DFT results

r2SCAN+U gives CoOF (P212121) a density of 5.31 g/cm³ and an energy above competing phases of 196 meV/atom.
r2SCAN predicts that Sr2ZnAs2 (Pmmn) has a volume of 27.1 Å³ per atom.
r2SCAN+rVV10 predicts that Rb₂PbMgBr₆ (C2/m, monoclinic) has a volume of 32.3 Å³ per atom.
r2SCAN+rVV10 predicts that Eu₂GeSe₄ (P2₁, monoclinic) has a net magnetic moment of 2.00 μB per atom.
r2SCAN+U gives LiMgVF7 (C2) a volume of 12.2 Å³ per atom.
r2SCAN predicts that Rh₂IrPt (P6̄m2, hexagonal) has a net magnetic moment of 0.00 μB per atom.
r2SCAN gives Li₃Al₂H₈(BH₄) (P2₁/c, monoclinic) a density of 0.90 g/cm³, an energy above competing phases of 45 meV/atom and a cohesive energy of 2.79 eV/atom.
r2SCAN predicts that Nb₃Mn₆Fe₂B₄ (Immm, orthorhombic) has a density of 6.94 g/cm³, a cohesive energy of 5.21 eV/atom and a states at Fermi level of 0.457 per eV per atom.
r2SCAN gives CdMn₂Te₄ (Imma, orthorhombic) a density of 5.88 g/cm³, an energy above competing phases of 119 meV/atom, a cohesive energy of 2.76 eV/atom and a states at Fermi level of 0.40 per eV per atom.
r2SCAN predicts that Zr₂Be₃Si (P6/mmm, hexagonal) has a volume of 14.1 Å³ per atom.
PBE predicts that BeC₂N₄H₂ (I4̄, tetragonal) has a density of 0.65 g/cm³ and a cohesive energy of 5.23 eV/atom.
HSE06 gives B₄CO₄ (Cc, monoclinic) a computed band gap of 8.30 eV.
r2SCAN predicts that ScZrCo₂ (Fm3̄m, cubic) has a largest atomic moment of 1.30 μB, a magnetisation of 0.22 T, a size of the spin polarisation at Fermi level of 50 % and a lead of parallel spins over the best other order of 74 meV per magnetic atom.
r2SCAN+rVV10 gives La2Te (I4/mmm) a volume of 31.8 Å³ per atom.
a learned potential, on a structure that the potential relaxed and DFT didn't gives Li₂MnSn₂O₆ (P2₁/c, monoclinic) a volume by a learned potential, on a structure that it relaxed and DFT didn't of 11.39 Å³ per atom, a formation energy by a learned potential, on a structure that it relaxed and DFT didn't of -2.080 eV per atom and an energy above rivals by a learned potential, on a structure that it relaxed and DFT didn't of 35 meV per atom.
HSE06 predicts that Ga2Al2SeS3 (P3m1) has a computed least direct gap of 3.03 eV.
HSE06 predicts that K3PdP2I (Cmcm) has a computed band gap of 1.89 eV.
r2SCAN gives WFeB (Pnma, orthorhombic) a net magnetic moment of 0.00 μB per atom.
r2SCAN+U predicts that ferrous oxide (I4/mmm, tetragonal) has a largest atomic moment of 3.37 μB, a magnetisation of 0.00 T and a lead of parallel spins over the best other order of -59.4 meV per magnetic atom. Experiment gives FeO (Fm-3m) an ordered moment of 4.03 μB (for Fe, for the composition Fe₀.₉₉O, at 8 K, by neutron diffraction, on a powder).
PBEsol predicts that brucite-type iron(II) hydroxide (compare: mixture) has a volume in PBEsol of 7.77 Å³ per atom, a formation energy in PBEsol of -0.924 eV per atom and a largest moment on an atom in PBEsol of 3.40 μB. As measured, Fe(OH)2 (P-3m1) has a formation enthalpy of -136 kcal/mol (298.15 K, precipitated). As measured, Fe(OH)2 (Cmcm) has a volume of 7.45 Å³/atom (diffraction).
r2SCAN+U gives Nd2CoPtO6 (P21/c) a density of 8.62 g/cm³ and an energy above competing phases of -30 meV/atom.
r2SCAN predicts that CaLaF₅ (P4/mmm, tetragonal) has a density of 5.11 g/cm³, an energy above competing phases of 71 meV/atom and a cohesive energy of 5.81 eV/atom.
r2SCANh gives tricalcium dinitride (R3̄c, rhombohedral) a net magnetic moment of 0.00 μB per atom.
r2SCAN gives Ba₂CaAl₃Si₃ (P6̄2m, hexagonal) a density of 3.37 g/cm³, an energy above competing phases of 31 meV/atom, a cohesive energy of 3.87 eV/atom and a states at Fermi level of 0.46 per eV per atom.
PBE gives URhSb (F-43m) a net magnetic moment of 0.67 μB per atom.
r2SCAN gives Nb3S4 (P63/m) a net magnetic moment of 0.00 μB per atom.
PBEsol predicts that eta-phase (Nb₃Ni₂Si) (compare: mixture) has a volume in PBEsol of 14.19 Å³ per atom and a formation energy in PBEsol of -0.445 eV per atom.
r2SCAN predicts that caesium tetraiodoaluminate (P2₁2₁2₁, orthorhombic) has a formation energy of -1.19 eV per atom.
r2SCAN predicts that CaLa2S4 (Cmc21) has a net magnetic moment of 0.00 μB per atom.
r2SCAN predicts that LiCuAl₂Se₄ (I4̄, tetragonal) has an electronic permittivity by r2SCAN of 5.66.
r2SCAN gives Ta₂Fe₃Co₃ (P4̄m2, tetragonal) a density of 11.30 g/cm³, an energy above competing phases of 63 meV/atom, a cohesive energy of 5.64 eV/atom and a states at Fermi level of 0.45 per eV per atom.
r2SCAN gives Hf₂Ni₃Be₁₄ (R3m, rhombohedral) a density of 6.00 g/cm³, a cohesive energy of 4.54 eV/atom and a states at Fermi level of 0.31 per eV per atom.